BeGa2SiN4 (space group No. 121) | RPA@r²SCAN | formation energy from the elements: -0.9 eV/atom
Ti5Co6Ni (space group Immm), at 1.5 GPa | TPSS | density of states within about 0.4 eV of the Fermi energy: 0.802 states/eV per atom
La4Tl3 (space group No. 148) | r²SCAN | C33: 39.49 GPa | C44: 6.33 GPa | VRH Poisson's ratio: 0.391 | longitudinal wave velocity of the polycrystalline aggregate: 2.398 km/s | transverse elastic wave velocity in the polycrystal: 1.016 km/s | θD from the mean sound velocity: 107.9 K
Sr2MgS3 (space group No. 164) | WC | directionally averaged hole effective mass (harmonic mean): 0.498 m_0 | G_VRH: 34.72 GPa | E_VRH: 87.01 GPa | C11: 98.27 GPa | C12: 37.77 GPa
ordered In0.4Al0.6P0.2As0.8 (space group No. 44) | GGA-PBEsol (remark: doubtful) | mean high-frequency relative permittivity: 11.01 | polarization-averaged long-wavelength refractive index: 3.318
SiCl3 (space group R-3), at 1 GPa | HSE06+D3 | mean atomic volume: 28 A^3/atom
CuAlO2 (space group C2) | GGA-PBEsol | mean atomic volume: 11 A^3/atom [experiment: CuAlO2 (R-3m): volume = 10.04 Å³/atom (diffraction)]
La4Sn3 (space group No. 148) | r²SCAN | C33: 52.65 GPa | C44: 30.69 GPa | VRH Poisson's ratio: 0.179 | longitudinal wave velocity of the polycrystalline aggregate: 3.087 km/s | transverse elastic wave velocity in the polycrystal: 1.929 km/s | θD from the mean sound velocity: 195.0 K
Cs2TlAs (space group No. 38) | HSE | theoretical band-gap energy: 0.7 eV
VCo3B2 (space group No. 191) | GGA-PBEsol | formation energy from the elements: -0.3 eV/atom
TaZr2SiGe (space group Pmc21) | r²SCAN | mass density: 8.564 g/cm3 | average nearest-neighbor distance ⟨dNN⟩: 2.620 Å | cell length a: 3.767 Å | lattice parameter b: 13.83 Å | lattice parameter c: 6.910 Å | average distance from the Zr site to its 6 nearest neighbors: 2.787 Å
Sn2CrTe2F2 (space group No. 115), +4.5% (001) biaxial strain | HSE (remark: not the ground state) | largest single-site spin moment (m_max): 3.855 μ_B